1. hexagonal GaZnLa [P63/mmc, No. 194]: HSE06 volume per atom 23.7 Å³/atom
2. hexagonal SnSc3 [P63/mmc, No. 194]: vdW-DF3-opt1 density of states within about 0.2 eV of the Fermi energy 1.835 states/eV per atom
3. tetragonal GaAg8 [I4/mmm, No. 139]: WC density of states within about 0.2 eV of the Fermi energy 0.282 states/eV per atom
4. tetragonal TiPbO3 [P4mm, No. 99]: r2SCAN volume per atom 13.0 Å³/atom [measured: volume 12.67 Å³/atom (158 K, diffraction)]